According to HSE06, Ga incorporated on the vanadium sublattice (Ga_V) in zircon-type LuVO4 (1 of 6 replaced) has a calculated largest spacing between adjacent energy levels near the Fermi level of 3.108 eV, a calculated gap between the highest occupied and lowest unoccupied levels of 0.000 eV, a net spin magnetic moment per cell of 2 Bohr magnetons and a maximum spin magnetic moment on a single atom of 0.410 Bohr magnetons. In experiments on undoped LuVO4 (I41/amd), the band gap is 3.76 eV (optical absorption).